First-principles data

A neutral O interstitial in Y2ZnMnO6 (space group C2/m) (40-atom cell) was studied in r²SCAN, where its calculated largest gap near EF equals 1.022 eV and its calculated E_gap (HOMO-LUMO) equals 1.022 eV.
Within HSE06+D3(BJ), Pt substituting for Ag (Pt_Ag) in silver tricyanomethanide (AgC4N3) (space group Ima2, no. 46) (substitution level 1/6) (remark: doubtful) is found to have a calculated largest gap near EF of 1.975 eV.
Cd substituting for Si (Cd_Si) in tribarium silicate (Ba3SiO5) (space group I4/mcm, no. 140) (substitution level 1/4) was studied in HSE06, where its calculated largest gap near EF equals 3.389 eV, its calculated E_gap (HOMO-LUMO) equals 1.368 eV, its total spin moment per cell equals 2 μ_B and its max. atomic spin moment ms equals 0.819 μ_B.
Within HSE06, the neutral Nb self-interstitial (Nb_i) in yttrium niobate (YNbO4) (space group P2/c, no. 13) (24-atom host supercell) is found to have a calculated largest gap near EF of 2.677 eV, a calculated E_gap (HOMO-LUMO) of 1.081 eV, a total spin moment per cell of 1 μ_B and a max. atomic spin moment ms of 0.213 μ_B. Experiment gives undoped YNbO4 (C2/c) a band gap of 4.1 eV (powder, absorption edge and luminescence excitation).